Calculations on ordered Sn0.25Ge0.75Se (space group Pm) (+0.75% (001) biaxial strain) with rev-vdW-DF2 yield a computed smallest valence-to-conduction band gap at the same k-point of 0.790 eV.

With GW (G₀W₀@PBE), we obtain for NaKH2O2 (space group Pm) (in the unit cell of RbNaH2O2) a computed smallest valence-to-conduction band gap at the same k-point of 5.388 eV.

With HSE06@PBE, we obtain for SrCaSn2O6 (strontium calcium tin oxide) (space group Fm-3m) (under 7.5 GPa pressure) a computed smallest valence-to-conduction band gap at the same k-point of 3.903 eV.

Calculations on lead diphosphate (space group P2_1/c) with DFT (PBE) yield a computed smallest valence-to-conduction band gap at the same k-point of 3.926 eV.

With HSE03, we obtain for ZrTiCo2As2 (zirconium titanium cobalt arsenide) (space group P-4m2) a computed smallest valence-to-conduction band gap at the same k-point of 1.591 eV.

With vdW-DF-cx, we obtain for AlB2P2As (space group Imm2) (uniaxially strained by -1% along [010]) a computed smallest valence-to-conduction band gap at the same k-point of 0.343 eV.

With DFT (PBEsol), we obtain for BaSrBi4O12 (barium strontium bismuth oxide) (space group P2/m) a computed smallest valence-to-conduction band gap at the same k-point of 1.518 eV.

Calculations on ordered Mg0.5Zn0.5O (space group R-3m) with DFT (PBEsol) yield a computed smallest valence-to-conduction band gap at the same k-point of 2.928 eV. In the lab, Mg0.5Zn0.5O (alloy, P63mc) shows a band gap of 4.5 eV (film).

With DFT (PBEsol), we obtain for hafnium(IV) silicate (space group Cmmm) (uniaxially strained by +1.5% along [001]) a computed smallest valence-to-conduction band gap at the same k-point of 1.913 eV.

With HSE06@PBE, we obtain for ordered Sn0.5Ge0.5O2 (space group Cmmm) (+2% (001) biaxial strain) a computed smallest valence-to-conduction band gap at the same k-point of 2.166 eV.

Calculations on ordered ZnS0.875Se0.125 (space group P3m1) (under 20 GPa pressure) with HSE06@PBE yield a computed smallest valence-to-conduction band gap at the same k-point of 3.556 eV.

Calculations on GaAlN2 (space group P3m1) (+2.4% biaxial strain in the (0001) plane) with HSE06@PBE yield a computed smallest valence-to-conduction band gap at the same k-point of 3.596 eV.